Calculated properties

In experiments on ZnSc2S4 (Fd-3m), the band gap is 2.1 eV (spinel).
Task: estimate the BEEF-vdW result for spinel ZnSc2S4.
Answer: computed minimum vertical gap between the valence and conduction bands 0.75 eV

As measured, BeAl2O4 (Pnma) has a band gap of 9.0 eV (approximate value).
Q: What does HSEsol give for BeAl2O4 (Pnma)?
A: The computed minimum vertical gap between the valence and conduction bands is 8.48 eV.

Measurements on TlAsS2 (P21/c) find a band gap of 2.25 eV (lorandite, single crystal, polarized optical spectroscopy).
Task: estimate the G0W0@r2SCAN result for lorandite (TlAsS2) (structure from r2SCAN with the rVV10 vdW correction).
Answer: computed minimum vertical gap between the valence and conduction bands 2.69 eV

In the lab, I1 Na1 (Fm-3m) shows a band gap of 5.9 eV (rock salt, mostly low-temperature values).
Task: estimate the vdW-DF2 result for cubic I1 Na1 (Fm-3m).
Answer: computed minimum vertical gap between the valence and conduction bands 3.37 eV

Q: What does HSE06, corrected for spin-orbit coupling give for tetragonal Na1 O10 Te4 Y1 (P42/nbc)?
A: The computed minimum vertical gap between the valence and conduction bands is 4.51 eV.

Q: What does vdW-DF3-opt2 give for CaNb2O6 (Pbcn)?
A: The computed minimum vertical gap between the valence and conduction bands is 3.79 eV.

As measured, Ga1 Li1 Se2 (Pna21) has a band gap of 3.13 eV (295 K, optical transmittance).
Q: What does B3LYP give for orthorhombic Ga1 Li1 Se2 (Pna21) (geometry: r2SCAN)?
A: The computed minimum vertical gap between the valence and conduction bands is 3.48 eV.

Task: estimate the r2SCANh result for tetragonal F4 Sn1 (I4/mmm).
Answer: computed minimum vertical gap between the valence and conduction bands 5.60 eV

Q: What does B3LYP give for orthorhombic I2 Mo1 (Cmce) (remark: it relaxed far from the starting structure)?
A: The computed minimum vertical gap between the valence and conduction bands is 2.85 eV.

Experimentally, Ga1 S9 Sb1 Sm4 (Aea2) has a band gap of 2.23 eV (orthorhombic).
Q: What does HLE17 give for orthorhombic Ga1 S9 Sb1 Sm4 (Aea2) (geometry: r2SCAN) (remark: 4f levels left out)?
A: The computed minimum vertical gap between the valence and conduction bands is 2.59 eV.

In the lab, Ba3Zr2S7 (P42/mnm) shows a band gap of 1.28 eV (single crystal, 295 K, photoluminescence peak).
Q: What does TASK give for Ba3Zr2S7 (P42/mnm) (on the r2SCAN+rVV10 structure)?
A: The computed minimum vertical gap between the valence and conduction bands is 1.60 eV.

Q: What does CAM-B3LYP give for monoclinic Cd1 Ge2 Na2 S6 (Cc) (geometry: r2SCAN)?
A: The computed minimum vertical gap between the valence and conduction bands is 6.14 eV.

As measured, SrGeO3 (Pm-3m) has a smallest direct gap of 3.5 eV (cubic perovskite).
Q: What does r2SCAN0 give for cubic perovskite SrGeO3?
A: The computed minimum vertical gap between the valence and conduction bands is 4.30 eV.

Q: What does HSE06, corrected for spin-orbit coupling give for trigonal F12 H24 N6 O12 S3 Sb4 (P3) (remark: it relaxed far from the starting structure)?
A: The computed minimum vertical gap between the valence and conduction bands is 5.54 eV.

Q: What does HSE06+D3 give for calcite CaCO3 (R-3c)?
A: The computed minimum vertical gap between the valence and conduction bands is 7.38 eV.

Task: estimate the PBE0 result for marcasite-type RuAs2.
Answer: computed minimum vertical gap between the valence and conduction bands 2.24 eV

As measured, Ba2NiWO6 (Fm-3m) has a band gap of 3.2 eV (powder, UV-visible diffuse reflectance).
Q: What does PBE+D3 give for double perovskite Ba2NiWO6?
A: The computed minimum vertical gap between the valence and conduction bands is 1.65 eV.

When Ba1 I4 O12 Pd1 (P1) is measured, the band gap is 1.97 eV (UV-vis diffuse reflectance).
Q: What does r2SCANh give for triclinic Ba1 I4 O12 Pd1 (P1)?
A: The computed minimum vertical gap between the valence and conduction bands is 3.45 eV.

Measurements on F3 In1 (R-3c) find a band gap of 8.2 eV.
Q: What does an optimally tuned hybrid with spin-orbit coupling give for rhombohedral F3 In1 (R-3c) (geometry: r2SCAN)?
A: The computed minimum vertical gap between the valence and conduction bands is 9.30 eV.

In the lab, Br2 Co1 (P-3m1) shows a band gap of 3.0 eV (film, 1 layer, scanning tunnelling spectroscopy).
Task: estimate the r2SCANh result for trigonal Br2 Co1 (P-3m1).
Answer: computed minimum vertical gap between the valence and conduction bands 3.03 eV

Task: estimate the DD-RSH-CAM with spin-orbit coupling result for rhombohedral Cs1 O8 Te3 Y1 (R-3) (geometry: r2SCAN).
Answer: computed minimum vertical gap between the valence and conduction bands 5.85 eV

In experiments on ZnGa2Se4 (I-4), the band gap is 2.2 eV (defect chalcopyrite, 298 K, approximate).
Q: What does DD-RSH-CAM with spin-orbit coupling give for defect chalcopyrite ZnGa2Se4 (I-4) (on the r2SCAN structure)?
A: The computed minimum vertical gap between the valence and conduction bands is 2.84 eV.

When Y2O3 (Ia-3) is measured, the band gap is 5.6 eV (cubic).
Q: What does an optimally tuned hybrid with spin-orbit coupling give for cubic Y2O3 (Ia-3) (geometry: r2SCAN)?
A: The computed minimum vertical gap between the valence and conduction bands is 6.56 eV.

In experiments on NaAsS2 (P21/c), the band gap is 2.23 eV.
Q: What does HSE06+D3 give for NaAsS2 (P21/c)?
A: The computed minimum vertical gap between the valence and conduction bands is 2.26 eV.